Calculations on InScN2 (space group #156) with GGA-PBE yield a volume of 15.2 Å³/atom. Measurements on K4PbO4 (P-1) at ambient pressure find a volume of 20.79 Å³/atom (diffraction). With PET-OMAD-S (machine-learned potential), we obtain for K4PbO4 (space group #2) (at a pressure of 0.5 GPa) a volume of 20.4 Å³/atom. Calculations on Sc3InAlN5 (space group #160) with r²SCAN yield a volume of 11.1 Å³/atom. As measured, unstrained BaZrO3 (Pm-3m) has a volume of 14.73 Å³/atom (diffraction). With CHGNet 0.3.0 (machine-learned potential), we obtain for cubic barium zirconate ((001) biaxial strain, ε = -1.5%) a volume of 15.1 Å³/atom. With MACE-MPA-0 (machine-learned potential), we obtain for InAlPAs (space group #25) ((001) biaxial strain, ε = +1.5%) a volume of 25.0 Å³/atom. Measurements on CaSi (Cmcm) find a volume of 24.22 Å³/atom (diffraction). With PBE+D3(BJ), we obtain for CrB-type calcium monosilicide a volume of 22.8 Å³/atom. Calculations on Ca3TiCAs2 (space group #187) with GGA-PBE yield a volume of 23.3 Å³/atom. Calculations on MoRu (space group #187) with DFT-LDA yield a volume of 14.1 Å³/atom.